When fcc cobalt metal is calculated with DFT (PBE), the near-Fermi-level density of states (DOS, window half-width ≈ 0.2 eV) is 1.127 states/eV per atom, the Fermi-surface average of vF is 3.789 10⁵ m/s, the spin polarization near the Fermi level is -73.56 % and the highest spin magnetic moment among all atomic sites is 1.661 μ_B. As measured, Co (cubic close-packed (fcc), nanocrystalline, Fm-3m) has an ordered moment of 1.8 μB (film, 21.6 nm, for Co, 300 K, SQUID magnetometry).

We ran DFT-LDA on PbGe (F4̄3m, cubic) and found that its near-Fermi-level density of states (DOS, window half-width ≈ 0.2 eV) is 0.157 states/eV per atom and its Fermi-surface average of vF is 8.407 10⁵ m/s.

We ran rSCAN on Nb₃TaSi₃Ge (Pm, monoclinic) (remark: doubtful: the cells may differ in a second way, such as a distortion that only some of them made, so their differences needn't come from the stated change) and found that its near-Fermi-level density of states (DOS, window half-width ≈ 0.2 eV) is 0.416 states/eV per atom.

We ran revPBE on CdGeSb₄P₂ (P6̄m2, hexagonal) (at 3 GPa) (remark: doubtful) and found that its near-Fermi-level density of states (DOS, window half-width ≈ 0.2 eV) is 0.381 states/eV per atom.

When FeMnIn₂O₆ (R3, rhombohedral) (on the lattice of Bi2MnFeO6) is calculated with revPBE, the near-Fermi-level density of states (DOS, window half-width ≈ 0.2 eV) is 0.532 states/eV per atom, the spin polarization near the Fermi level is -20.45 % and the highest spin magnetic moment among all atomic sites is 3.780 μ_B.

When Ti4MoN5 (P-6m2) is calculated with DFT (r2SCAN), the near-Fermi-level density of states (DOS, window half-width ≈ 0.2 eV) is 0.713 states/eV per atom.

We ran DFT (PBE) on Ti₄HfN₅ (R3̄m, rhombohedral) (+0.75% uniaxial strain along [11-20]) and found that its near-Fermi-level density of states (DOS, window half-width ≈ 0.2 eV) is 0.417 states/eV per atom, its strain energy per atom is 0.698 meV per atom and its stress along the uniaxial loading direction (positive for tension) is 3.049 GPa.

We ran DFT (PBE) on NbZrHfN₃ (P3m1, trigonal) (+0.5% biaxial strain in the (0001) plane) and found that its near-Fermi-level density of states (DOS, window half-width ≈ 0.2 eV) is 0.367 states/eV per atom, its strain energy per atom is 0.794 meV per atom and its average in-plane normal stress (+ tensile, − compressive) is 2.163 GPa.

We ran DFT (PBEsol) on Co2GeSi (P4/mmm) (at 8 GPa) and found that its near-Fermi-level density of states (DOS, window half-width ≈ 0.2 eV) is 0.582 states/eV per atom, its spin polarization near the Fermi level is -6.62 % and its highest spin magnetic moment among all atomic sites is 0.446 μ_B.

When CuOsZr₂ (P4/mmm, tetragonal) is calculated with DFT (r2SCAN), the near-Fermi-level density of states (DOS, window half-width ≈ 0.2 eV) is 0.744 states/eV per atom and the Fermi-surface average of vF is 3.384 10⁵ m/s.

When TaHfN₂ (P6̄m2, hexagonal) is calculated with DFT (PBEsol), the near-Fermi-level density of states (DOS, window half-width ≈ 0.2 eV) is 0.453 states/eV per atom and the Fermi-surface average of vF is 3.718 10⁵ m/s.

When YAuO₂ (P3m1, trigonal) (on the lattice of AuBiO2) is calculated with DFT (PBE), the near-Fermi-level density of states (DOS, window half-width ≈ 0.2 eV) is 0.314 states/eV per atom and the Fermi-surface average of vF is 2.032 10⁵ m/s.

We ran DFT (PBE) on Ti₅C₂N₃ (I4/mmm, tetragonal) (+1.5% uniaxial strain along [001]) and found that its near-Fermi-level density of states (DOS, window half-width ≈ 0.2 eV) is 0.358 states/eV per atom, its strain energy per atom is 3.221 meV per atom and its stress along the uniaxial loading direction (positive for tension) is 7.044 GPa.

We ran DFT (PBEsol) on gray antimony (Sb) (remark: doubtful) and found that its near-Fermi-level density of states (DOS, window half-width ≈ 0.2 eV) is 0.087 states/eV per atom.

We ran revPBE on Sb3InO4S2 (Amm2) (at 8 GPa) and found that its near-Fermi-level density of states (DOS, window half-width ≈ 0.2 eV) is 0.052 states/eV per atom.

When Cu (copper) (Fm3̄m, cubic) is calculated with PW91+SOC, the near-Fermi-level density of states (DOS, window half-width ≈ 0.2 eV) is 0.302 states/eV per atom and the Fermi-surface average of vF is 10.98 10⁵ m/s.